Computed values

DFT-PBEsol predicts that a Ge₂IrPt(010) slab in Pmc2₁ (6.3 Å thick film) has a DOS near E_F (about ±0.2 eV) of 0.403 states/eV per atom.
DFT-r2SCAN gives Al₂NiRu in P4/mmm a DOS near E_F (about ±0.4 eV) of 0.240 states/eV per atom and a frequency of the highest optical mode at Γ in the computed cell of 412.2 cm^-1.
PET-OMat-S (machine-learned potential) gives S₈Sn₃Ti in R3̄m a formation energy per atom of -0.56 eV/atom.
DFT-PBEsol predicts that As₂In₃P in P3m1 has a volume of 27.2 Å³ per atom.
DFT-r2SCAN gives a substitutional Au impurity at the Rh site in Rh₂Si₂Y in I4/mmm (1/10 substitution) a substitution energy of 1.90 eV.
MS2 predicts that 4H-Cu has a DOS near E_F (about ±0.2 eV) of 0.311 states/eV per atom and a mean magnitude of the group velocity on the Fermi surface of 10.24 10⁵ m/s.
DFT-r2SCAN gives a neutral Ge vacancy defect in GeN₂OSi in Cm (biaxially strained by -1.5% in the (001) plane (ordered-cell indices), supercell of 35 atoms) (remark: doubtful) a total spin moment m_s of the cell of 2 μ_B and a highest spin magnetic moment among all atomic sites of 0.591 μ_B.
TPSS gives an ordered Sc₀.₅In₀.₅N(112̄0) slab in P3m1 (7.1 Å thick film) an ionization energy of 4.50 eV.
SCAN gives a substitutional Cl impurity at the Se site (site 1 of 2) in SSeSn in P3m1 (1/8 substitution) (remark: doubtful: it includes the strain energy of another functional's geometry) a substitution energy of -0.70 eV.
PBE+D3(BJ) gives a cotunnite-type CaF₂(010) slab (7.3 Å thick film) an ionization energy of 7.97 eV. When CaF2 (Fm-3m) is measured, the ionisation energy is 11.96 eV (printed as work function, Fermi energy plus half the gap).
DFT-r2SCAN predicts that a neutral Cl vacancy defect in ClCsIRb in P4mm (32-atom cell, chemical potentials of the pure elements) has an E_f of 4.47 eV.
PBE0 gives Au substituting for Zn in AlGaZnO4 in Imma (1 in 4) a computed max. energy gap near E_F of 2.072 eV, a computed ε(lowest unoccupied) − ε(highest occupied) of 0.000 eV, a total spin moment m_s of the cell of 1 μ_B and a highest spin magnetic moment among all atomic sites of 0.400 μ_B.
DFT-PBEsol predicts that a neutral N vacancy in Hf2CN in R-3m (28-atom cell) has an average outward breathing displacement of the defect's nearest neighbours of 0.057 Å and a largest displacement of a host atom of 0.060 Å.
DFT-r2SCAN predicts that Co₂Ir in P3̄m1 has a DOS near E_F (about ±0.2 eV) of 1.002 states/eV per atom, a mean magnitude of the group velocity on the Fermi surface of 3.819 10⁵ m/s, a spin polarization around the Fermi energy of -66.77 % and a highest spin magnetic moment among all atomic sites of 2.028 μ_B.
PET-MAD-S 1.6 (machine-learned potential) gives Si₂Y in P6/mmm a volume of 19.2 Å³ per atom. In experiments on Si2Y (P6/mmm), the volume is 17.53 Å³/atom (diffraction).
DFT (LDA) gives a substitutional Zr impurity at the Ti site in NaO₂Ti in R3m (1/7 substitution) a DOS near E_F (about ±0.4 eV) of 0.406 states/eV per atom.
r2SCAN+rVV10 gives a 2D form of HfPtS₄ an electron affinity χ of 5.28 eV.
DFT (LDA) predicts that the (001) surface of Co3Se4 in C2/m (15.8 Å film) has a total magnetic moment per atom of 0.04 Bohr magnetons per atom.
DFT-PBEsol gives AsGa₂In₂N₈Sc₃ in Pm (remark: doubtful: the cell and its end members may not have kept one structure) an In₂Ga₃Sc₃N₈–In₂As₃Sc₃N₈ mixing energy (Pm endmembers as reference) of 35.48 meV/atom.
HSE03 gives a B₃InP₂Sb₂(112̄0) slab in R3m (9.3 Å thick film) an ionization energy of 5.02 eV.
DFT-r2SCAN predicts that TiRu2NbO8 in Cmmm has a unit cell dimension a of 6.585 Å, a unit cell dimension b of 6.598 Å and a lattice constant c of 6.022 Å.
DFT-r2SCAN predicts that a substitutional P impurity at the Si site (site 2 of 3) in CSi₅ in I4̄m2 (1/45 substitution) has a substitution energy of -0.27 eV.
HSE06@PBE predicts that a 2D form of ordered GaTe₀.₅Se₀.₅ in R3m (2 ML) (remark: doubtful) has an ionization energy of 5.21 eV.
SCAN predicts that the (010) surface of Al4P3As in Cm (9.8 Å film) (remark: doubtful: it includes the strain energy of another functional's geometry) has a γ_surf of 1.02 J/m^2.
DFT-PBE gives Ga2AsSb in Pmc21 a computed band gap of 0.00 eV. Measurements on GaAs0.5Sb0.5 (alloy, F-43m) find a band gap of 0.81 eV.
DFT-PBE predicts that the (100) surface of MgSiO3 in C2/m (10.4 Å film) has an ionization energy of 6.52 eV.
DFT-PBEsol gives a (100)-oriented film of Ni₅Pd (≈8-Å-thick layer, film plane {110} in the underlying cubic frame) a unit cell dimension a of 2.538 Å, a unit cell dimension b of 7.016 Å, an average nearest-neighbor distance ⟨d_NN⟩ of 2.390 Å and an out-of-plane distance between the outermost atoms of 6.035 Å.
DFT-PBE predicts that Al₃AsBi₂Ga₃Sb₃ in Cm has a GaAlSbBi–GaAlSbAs mixing energy (R3m endmembers as reference) of -1.388 meV/atom.
PET-MAD-S 1.6 (machine-learned potential) predicts that a neutral C vacancy defect in C₂TaZr in R3̄m (28-atom cell, chemical potentials of the pure elements) has an E_f of 1.22 eV.
PW91 gives a neutral Si-on-Ge antisite (site 5 of 5) in ordered Si₀.₅Ge₂.₅N₄ in Pm (28-atom cell, chemical potentials of the pure elements) (remark: doubtful: it includes the strain energy of another functional's geometry) an E_f of -2.72 eV.
DFT (LDA) gives ordered AlP₀.₅As₀.₅ in R3m a computed band gap of 1.30 eV.
DFT-PBEsol gives a neutral Si vacancy defect in γ-Si₃Ta₅ (cell size N_atoms = 32) a DOS near E_F (about ±0.4 eV) of 0.643 states/eV per atom.